Simulation summary

formula; symmetry; system; functional; remark; result; experimental value
MgCdSnS3; P3m1, no. 156; -; r2SCAN-L; -; volume per atom 21 Å³/atom; -
B19 VPt; -; +4.5% uniaxial strain along [001], other dimensions held; DFT-HSE06; without LO-TO splitting; top zone-centre optical mode 215 cm^-1; -
Ga2O3; Ia-3; at 6 GPa; DFT-PBEsol; -; volume per atom 10 Å³/atom; Ga2O3 (C2/m) at ambient pressure: volume 10.44 Å³/atom (273 K, diffraction)
Sr2SiO4; I4/mmm, no. 139; -; LAK; -; hole effective mass (harmonic mean over directions) 1.148 m_e; -
Ca2AgPtIn4; Amm2, no. 38; -; DFT-PBEsol; -; volume per atom 23 Å³/atom; -
In2Sb2S3Te3; R-3m; -; r2SCAN+D3(BJ); -; "density ρ 5.858 g/cm3; ⟨dNN⟩ 2.805 angstrom; lattice parameter a 4.001 angstrom; unit cell dimension c 58.39 angstrom; ⟨d⟩ from the In site to its 6 NNs 2.727 angstrom"; -
Cs2CaCd2S4; C2/m, no. 12; -; DFT-PBEsol; -; volume per atom 28 Å³/atom; -
CaZn2As2; P-3m1, no. 164; -1% biaxial strain in the (0001) plane; DFT-PBEsol; -; volume per atom 20 Å³/atom; unstrained CaZn2As2 (P-3m1): volume 21.03 Å³/atom (diffraction)
CrGe; P213, no. 198; -; HISS; -; "average DOS within approximately ±0.2 eV of the Fermi level 0.388 states/eV per atom; spin polarization P close to the Fermi level -5.17 %; largest single-site spin moment (m_max) 3.899 Bohr magnetons"; -
YVOSe2; C2/m, no. 12; at 10 GPa; DFT-r2SCAN; -; computed band gap 0.0 eV; -
Ta2O5; Cmmm; at 9 GPa; DFT-HSE06; -; "lattice parameter a 3.786 angstrom; lattice parameter b 12.86 angstrom; unit cell dimension c 3.813 angstrom; density ρ 7.904 g/cm3; ⟨dNN⟩ 1.909 angstrom; distance from tantalum to the closest atom in its first coordination shell 1.876 angstrom"; Ta2O5 (phase not stated) at ambient pressure: density 8.2 g/cm³ (printed as specific gravity)
Ag2CdVTe4; I-42m; -; DFT (LDA); -; magnetic moment 0.1 μ_B/atom; -
Nb10CoRh; C2/m, no. 12; +3% biaxial strain in the (100) plane; DFT-PBEsol; -; volume per atom 17 Å³/atom; -
YLuH4; P4/mmm; 1 + 1 superlattice; DFT-r2SCAN; -; "average DOS within approximately ±0.4 eV of the Fermi level 0.200 states/eV per atom; ħω_p (directional average) 4.872 eV; ab-plane unscreened plasma frequency 4.867 eV; unscreened plasma frequency along c 4.882 eV; ρ0λ averaged over transport directions 14.82 10⁻¹⁶ Ω m²; product of resistivity and electron mean free path in the ab plane 14.69 10⁻¹⁶ Ω m²"; -
Rb2LiBi; Cmcm, no. 63; -; TASK; -; CBM effective mass 0.24 m_e; -
NbNi6Cd; P4/mmm, no. 123; -; PBEsol+SOC; -; average DOS within approximately ±0.2 eV of the Fermi level 0.870 states/eV per atom; -
CuHfSn; P63mc, no. 186; on the lattice of CuTiSn; DFT-HSE06; -; average DOS within approximately ±0.2 eV of the Fermi level 0.271 states/eV per atom; -
ZrTaSi; I4/mmm, no. 139; -; optB88-vdW; -; volume per atom 18 Å³/atom; -
Sn4PbGeSi2; Cm, no. 8; +3% biaxial strain in the (001) plane; DFT-PBEsol; -; "average DOS within approximately ±0.2 eV of the Fermi level 0.168 states/eV per atom; strain-induced change in total energy 12.31 meV per atom; half-trace of the in-plane stress tensor (compression negative) 2.114 GPa"; -
KNa2Hg3SbP; R3m, no. 160; on the lattice of KNa2Au3SbP; DFT-PBEsol; -; lowest ω_opt(Γ) (< 0 if imaginary) -73.92 cm^-1; -
Cd3SeTe2; Imm2, no. 44; -; DFT-r2SCAN; -; "lowest ω_opt(Γ) (< 0 if imaginary) 36.20 cm^-1; mean phonon thermal conductivity κph at a temperature of 300 K 4.879 W/m·K; mean κ_lat of the monoisotopic crystal at T = 300 K 4.937 W/m·K"; -
Hf2ZrVN4; P4mm, no. 99; -; DFT-r2SCAN; not the ground state; "average DOS within approximately ±0.2 eV of the Fermi level 0.293 states/eV per atom; spin polarization P close to the Fermi level 24.15 %"; -
AuCu5Sn2; I4/mmm; -; DFT-HSE06; -; computed band gap 0.0 eV; -
BaLaAuS2Se; Cmcm, no. 63; -; DFT-r2SCAN; -; volume per atom 27 Å³/atom; -